| crystal | symmetry | case | theory | remark | result | measured |
|---|---|---|---|---|---|---|
| RuSe<sub>2</sub> (ruthenium diselenide) | P6<sub>3</sub>/mmc, no. 194 | - | DFT-LDA | - | volume 19 Å³ per atom | RuSe2 (Pa-3): volume 17.42 Å³/atom (diffraction) |
| NbSeTe | P-6m2, no. 187 | P-6m2 ordering, 35% unlike pairs | PBE+D3(BJ) | doubtful | density of states within about 0.4 eV of the Fermi level 0.806 states/eV per atom | - |